We ran DFT (LDA) on orthorhombic TaTi3Si4 in Pmmm (+1.6% biaxial strain in the (001) plane, other dimensions held) and found that its D(E) averaged from about 0.2 eV below to about 0.2 eV above EF is 0.614 states/eV per atom, its strain energy Es is 6.656 meV atom⁻¹ and its average in-plane normal stress (+ tensile, − compressive) is 4.637 GPa. When LiNbO3-type MnTiO3 (at 4 GPa) is calculated with DFT (r2SCAN), the net spin moment is 0.00 μB per atom. When Hf2Zr2SnS10 in P-3m1 (+1.5% biaxial strain in the (0001) plane, other dimensions held) is calculated with PET-OMAD-S+D3(BJ) (machine-learned potential), the strain energy Es is 4.786 meV atom⁻¹ and the average in-plane normal stress (+ tensile, − compressive) is 2.435 GPa. We ran DFT-PBEsol on beta1-NiZn and found that its average volume per atom is 11.5 Å³/atom. In the lab, NiZn (P4/mmm) shows a volume of 12.19 Å³/atom (diffraction). We ran DFT-PBEsol on tetragonal SrAgMnAs2 in I-4m2 (on the lattice of SrCuMnAs2) and found that its D(E) averaged from about 0.2 eV below to about 0.2 eV above EF is 0.335 states/eV per atom, its spin polarization near the Fermi level is 23.72 % and its highest spin magnetic moment among all atomic sites is 3.432 Bohr magnetons. When monoclinic SnSiO4 in P2_1 is calculated with DFT-PBE (remark: doubtful), the hole effective mass mh* harmonically averaged over directions is 4.521 m_e. When hexagonal InAlO3 in P6_3/mmc (-1% biaxial strain in the (10-10) plane) is calculated with DFT-PBE (remark: without LO-TO splitting), the highest Γ-point phonon frequency is 759 cm⁻¹. When InBP2 in R3m is calculated with DFT (r2SCAN), the elastic stiffness constant C33 is 256.5 GPa, the elastic stiffness constant C44 is 51.10 GPa, the Hill-averaged Poisson ratio is 0.259, the hardness (Vickers, empirical estimate) is 7.755 GPa, the longitudinal wave velocity of the polycrystalline aggregate is 6.082 km/s and the isotropic aggregate VS is 3.471 km/s. We ran PET-OMat-S (machine-learned potential) on In2Ga2PAs3 in R3m and found that its ΔEf is -0.26 eV per atom. When rhombohedral CaMgPI in R3m is calculated with GLLB-SC, the me* is 0.46 m_e. We ran DFT-PBE on WC-type CrC and found that its lowest Γ-point phonon frequency excluding acoustic modes (imaginary reported as negative) is 540.5 cm⁻¹. When tetragonal Ga4N2PAs in I-42m (+3% biaxial strain in the (110) plane, other dimensions held) is calculated with DFT (r2SCAN), the strain energy Es is 23.79 meV atom⁻¹ and the average in-plane normal stress (+ tensile, − compressive) is 7.428 GPa. We ran DFT-PBE on rock salt TiN in Fm-3m and found that its D(E) averaged from about 0.2 eV below to about 0.2 eV above EF is 0.427 states/eV per atom and its average electron speed at the Fermi level is 6.985 10⁵ m/s. When monoclinic Ag3VO4 in C2/c is calculated with DFT-PBEsol, the me* is 1.31 m_e. We ran DFT-PBE on orthorhombic Mg3FeB8 in Cmmm and found that its average volume per atom is 8.9 Å³/atom. When monoclinic In2GaAlSe6 in Cm is calculated with DFT (LDA), the average volume per atom is 23.5 Å³/atom. When orthorhombic Pb2ZrHfO6 in Pmm2 (-1% biaxial strain in the (001) plane) is calculated with DFT (r2SCAN), the calculated lowest direct band-gap energy E_dir is 3.060 eV. We ran PET-OMat-S (machine-learned potential) on beta-PtO2 (-2.4% biaxial strain in the (001) plane) and found that its average volume per atom is 10.7 Å³/atom. We ran PET-OMat-S (machine-learned potential) on gamma TiAl and found that its elastic stiffness constant C44 is 115.2 GPa, its Hill-averaged Poisson ratio is 0.263, its longitudinal wave velocity of the polycrystalline aggregate is 7.103 km/s, its isotropic aggregate VS is 4.030 km/s and its Debye temperature from elastic constants is 526.9 K. Measurements on TiAl (γ, P4/mmm) find a Poisson's ratio of 0.238. When orthorhombic Ge9C in Imm2 is calculated with PET-OMat-S (machine-learned potential), the lowest Γ-point phonon frequency excluding acoustic modes (imaginary reported as negative) is 64.15 cm⁻¹. When monoclinic In3Al2As5 in Cm (+1.5% biaxial strain in the (001) plane) is calculated with DFT (r2SCAN), the calculated lowest direct band-gap energy E_dir is 0.866 eV. We ran PBE+D3(BJ) on trigonal CaZnAsI in P3m1 and found that its ΔEf is -0.74 eV per atom. When tetragonal HfTaC2 in P4/mmm is calculated with DFT-PBE (remark: without LO-TO splitting), the highest Γ-point phonon frequency is 628 cm⁻¹. We ran DFT-PBEsol on VNbN2 in P321 and found that its average volume per atom is 10.2 Å³/atom.